r²SCAN gives a Sn_Ga center (site 2 of 3) in Ga₅AlSb₆ (Pmm2) (1-in-10 replacement) an a of 4.371 angstrom, a b-axis length of 13.25 angstrom, a lattice parameter c of 6.187 angstrom, a ⟨d_NN⟩ (dopant site, 4-fold coordination) of 2.846 angstrom and a volumetric strain based on volume per atom of 3.270 %.
r²SCAN gives a Pt_Ag center (12-fold site) in Ag₃Cu₄ (I4/mmm) (1-in-15 replacement) an a of 2.848 angstrom, a lattice parameter c of 23.97 angstrom, a ⟨d_NN⟩ (dopant site, 12-fold coordination) of 2.867 angstrom and a volumetric strain based on volume per atom of -0.571 %.
r²SCAN predicts that P substituting for N in LaZrN2 (R-3m) (1 in 14) has an a of 3.430 angstrom, a lattice parameter c of 17.86 angstrom, a ⟨d_NN⟩ (dopant site, 3-fold coordination) of 2.562 angstrom and a volumetric strain based on volume per atom of 3.724 %.
r²SCAN gives La3Rh2In3 (P-1) an a of 4.849 angstrom, a b-axis length of 5.181 angstrom and a lattice parameter c of 8.775 angstrom.
r²SCAN gives Ca₂ZnNSb (P4/mmm) an a of 5.006 angstrom and a lattice parameter c of 4.027 angstrom.
r²SCAN predicts that an As_P center in BaIr₈P₄ (P1̄) (1-in-8 replacement) has an a of 3.967 angstrom, a b-axis length of 7.663 angstrom, a lattice parameter c of 7.612 angstrom, a ⟨d_NN⟩ (dopant site, 5-fold coordination) of 2.431 angstrom and a volumetric strain based on volume per atom of 0.999 %.
r²SCAN gives Ti4GaSn (P-6m2) an a of 4.622 angstrom and a lattice parameter c of 5.552 angstrom.
r²SCAN gives Sn-site vanadium in wurtzite-stannite Ag₂HgSnS₄ (1-in-4 replacement) an a of 8.013 angstrom, a b-axis length of 7.155 angstrom, a lattice parameter c of 6.766 angstrom, a ⟨d_NN⟩ (dopant site, 4-fold coordination) of 2.230 angstrom and a volumetric strain based on volume per atom of -2.014 %.
r²SCAN gives a Pb_V center (14-fold site) in Ta₃NbV₆Si₆ (Amm2) (8.33% Pb doping) an a of 4.930 angstrom, a b-axis length of 12.81 angstrom, a lattice parameter c of 7.287 angstrom, a ⟨d_NN⟩ (dopant site, 14-fold coordination) of 3.002 angstrom and a volumetric strain based on volume per atom of 2.501 %.
r²SCAN predicts that ordered Sn₀.₅Ge₃.₅C (I4̄m2) has an a of 3.725 angstrom and a lattice parameter c of 27.57 angstrom.
r²SCAN predicts that ZrRhPdAu (Pmmm) has an a of 3.832 angstrom, a b-axis length of 4.014 angstrom and a lattice parameter c of 4.233 angstrom.
r²SCAN gives double perovskite Ba₂MgMoO₆ an a of 8.095 angstrom. When it is measured, a = 8.084 Å.
r²SCAN gives a Pb_In center in InGa₂AlAs₄ (Pmm2) (1-in-4 replacement) an a of 4.096 angstrom, a b-axis length of 8.191 angstrom, a lattice parameter c of 11.68 angstrom, a ⟨d_NN⟩ (dopant site, 4-fold coordination) of 2.757 angstrom and a volumetric strain based on volume per atom of 1.499 %.
r²SCAN+rVV10 gives V2MnBr6 (C2/m) (remark: not the ground state) an a of 14.00 angstrom, a b-axis length of 3.812 angstrom, a lattice parameter c of 9.036 angstrom, a density ρ of 4.538 g/cc, an average nearest-neighbor distance ⟨d_NN⟩ of 2.643 angstrom and an angle between the a and c axes of the conventional cell of 105.0 degrees.
HSE gives a Cr_Si center in SiN₂ (Pa3̄) (1-in-16 replacement) an a of 4.438 angstrom, a ⟨d_NN⟩ (dopant site, 6-fold coordination) of 1.950 angstrom and a volumetric strain based on volume per atom of 1.153 %.
r²SCAN gives a Cr_Cu center in chalcostibite copper antimony disulfide (1-in-8 replacement) an a of 6.111 angstrom, a b-axis length of 3.802 angstrom, a lattice parameter c of 14.62 angstrom, a ⟨d_NN⟩ (dopant site, 4-fold coordination) of 2.403 angstrom and a volumetric strain based on volume per atom of 1.053 %.
r²SCAN predicts that WPd₄ (R3̄m) has an a of 2.771 angstrom, a lattice parameter c of 33.94 angstrom, a density ρ of 13.45 g/cc, an average nearest-neighbor distance ⟨d_NN⟩ of 2.744 angstrom and a shortest interatomic distance of 2.727 angstrom.
r²SCAN predicts that a Si_Al center (next to 10 Al, 1 Mo and 1 Ta) in TaMoCo₃Al₇ (P1) (1-in-21 replacement) has an a of 4.829 angstrom, a b-axis length of 4.844 angstrom, a lattice parameter c of 8.711 angstrom, a ⟨d_NN⟩ (dopant site, 12-fold coordination) of 2.810 angstrom and a volumetric strain based on volume per atom of -0.515 %.
r²SCAN+rVV10 predicts that PbGe2Br6 (R-3m) has an a of 4.095 angstrom and a lattice parameter c of 57.38 angstrom.
r²SCAN+D3(BJ) predicts that VB₂F₈ (C2/m) has an a of 9.452 angstrom, a b-axis length of 5.882 angstrom and a lattice parameter c of 4.794 angstrom.
r²SCAN predicts that Y₁₀In₃Te₃ (P6̄2m) has an a of 8.992 angstrom and a lattice parameter c of 6.460 angstrom.
r²SCAN gives CaPdAg (Imma) an a of 5.464 angstrom, a b-axis length of 5.674 angstrom, a lattice parameter c of 7.790 angstrom, a density ρ of 6.995 g/cc, an average nearest-neighbor distance ⟨d_NN⟩ of 2.910 angstrom and a mean Ca–neighbor distance (16 nearest neighbors) of 3.290 angstrom.
r²SCAN predicts that Pb₆SSe₃Te₂ (Pmm2) has an a of 4.419 angstrom, a b-axis length of 6.294 angstrom and a lattice parameter c of 13.30 angstrom.
GGA-PBEsol gives URh₂B₂C (Fmmm) an a of 5.267 angstrom, a b-axis length of 5.268 angstrom, a lattice parameter c of 10.26 angstrom, a density ρ of 11.14 g/cc, an average nearest-neighbor distance ⟨d_NN⟩ of 1.906 angstrom and a mean U–neighbor distance (4 nearest neighbors) of 2.634 angstrom.
r²SCAN+rVV10 predicts that an O_N center (site 1 of 5) in Ga₃Al₃N₅Sb (P3m1) (5% O doping) has an a of 3.126 angstrom, a lattice parameter c of 19.02 angstrom, a ⟨d_NN⟩ (dopant site, 4-fold coordination) of 2.014 angstrom and a volumetric strain based on volume per atom of -0.240 %.
r²SCAN gives a Cd_Zn center in Na₂ZnGe₂Se₆ (Fmmm) (1-in-4 replacement) an a of 11.13 angstrom, a b-axis length of 11.13 angstrom, a lattice parameter c of 19.05 angstrom, a ⟨d_NN⟩ (dopant site, 4-fold coordination) of 2.657 angstrom and a volumetric strain based on volume per atom of 1.240 %.
r²SCAN predicts that a Ba_Ca center in cotunnite-type calcium fluoride (1-in-8 replacement) has an a of 6.050 angstrom, a b-axis length of 3.655 angstrom, a lattice parameter c of 7.084 angstrom, a ⟨d_NN⟩ (dopant site, 7-fold coordination) of 2.579 angstrom and a volumetric strain based on volume per atom of 6.397 %.
r²SCAN gives Ti₂NbCo₆Al₃ (Pmm2) an a of 3.764 angstrom, a b-axis length of 3.908 angstrom and a lattice parameter c of 10.18 angstrom.
r²SCAN gives TiCuGeSi (P4/nmm) an a of 3.607 angstrom and a lattice parameter c of 8.724 angstrom.
GGA-PBEsol gives a (001) film of MoRu₆ (~12 Å thick ({210} of the parent cubic lattice)) an a of 3.787 angstrom, a b-axis length of 8.499 angstrom, an average nearest-neighbor distance ⟨d_NN⟩ of 2.574 angstrom and a thickness d from the bottommost to the topmost atom of 10.69 angstrom.
r²SCAN predicts that Cd substituting for In (site 1 of 2) in In4GaAlAs6 (C222) (1 in 8) has an a of 5.913 angstrom, a b-axis length of 18.13 angstrom, a lattice parameter c of 5.915 angstrom, a ⟨d_NN⟩ (dopant site, 4-fold coordination) of 2.626 angstrom and a volumetric strain based on volume per atom of -0.221 %.
r²SCAN gives Hf3Ru4Al (R-3m) an a of 4.493 angstrom and a lattice parameter c of 21.95 angstrom.